Calculated properties

Compound  Space group  Case  Functional  Remark  Result  experiment
Ca2 Mo1 O6 Ta1  P21/c  temperature: 300  Boltzmann equation in r²SCAN+U  without scattering by spins  average lattice thermal conductivity at room temperature (r2SCAN+U) 6.30 W m-1 K-1; smallest principal value of the lattice thermal conductivity tensor at room temperature from the Boltzmann transport equation with r²SCAN+U 6.12 W m-1 K-1; κL,max/κL,min at room temperature from the r²SCAN+U phonon BTE 1.07  -
Ag1 Cr1 Se2  R3m  -  HSE06  -  calculated lowest direct bandgap 1.93 eV; calculated fundamental gap including spin–orbit effects 1.10 eV  band gap = 0.5 eV (ordered layered phase, single crystal, optical conductivity from reflectivity); Ag1 Cr1 Se2 (R3m): smallest direct gap = 0.84 eV (film, 100 nm, optical absorption edge)
S7 Sc5  C2/m  -  r2SCAN  -  density 3.22 g/cm³; formation energy ΔEcp relative to the most competing phases 51 meV per atom; crystal binding energy relative to isolated atoms 5.56 eV atom⁻¹; density of states at the Fermi energy 0.17 per eV per atom  -
K2 Se3 Te1  P21/c  -  G₀W₀@r²SCAN (with r²SCAN's spin-orbit coupling added)  -  minimum vertical band gap from one-shot GW with spin-orbit coupling 3.37 eV; calculated offset of the smallest direct gap above the band gap in G0W0 with SOC 0.07 eV  -
BeSnSb2  I-42d  -  r²SCAN+rVV10  -  G 35 GPa; modulus of elasticity in tension 86 GPa  -
La1 Ni4 Rh1  Cmmm  -  r2SCAN  -  net magnetization 0.37 Bohr magnetons per atom  -
AgAuCd2  Fm-3m  -  r2SCAN  -  net magnetization 0.00 Bohr magnetons per atom  -
milotaite (PdSbSe)  -  -  r²SCAN, intrinsic part, bands filled at 300 K  -  σSH (r2SCAN) 254 ħ/e S/cm; unconventional spin Hall conductivity (r²SCAN, spin polarisation along the spin flow) 140 ħ/e S/cm  -
Nb1 O8 Sb3  Pc  -  r²SCAN+rVV10  -  volume 13.2 Å^3/atom  -
cubic SnO2  Pa-3  -  HSE06  -  calculated lowest direct bandgap 2.68 eV  SnO2 (P42/mnm): band gap = 3.5 eV (approximate)
Ba4 O6 Pd1  R-3c  -  strained cells' stresses (r²SCAN)  -  AMSET input longitudinal modulus 137 GPa  -
eta-Hf3N2  R-3m  -  HSE06, intrinsic part, bands filled at 300 K  -  spin Hall conductivity (HSE06) -336 ħ/e S/cm; SHC for spin along the spin-current direction (HSE06) 101 ħ/e S/cm  -